DFT results

compound & symmetry & system & functional & calculated VBM–CBM gap [eV] & lab value \\
\hline
Sr2Cu2CoO2Se2 & I4/mmm & - & HSE06 & 2.22 & - \\
LiBiTe2 & R-3m & - & r2SCAN+rVV10 & 1.42 & - \\
K2SnAs2S6 & P-3 & - & HSE06 & 1.92 & band gap 1.89 eV (powder, diffuse reflectance) \\
CsSb3Te2 & P-3m1 & start: r²SCAN & GW (G₀W₀@r2SCAN) & 0.65 & - \\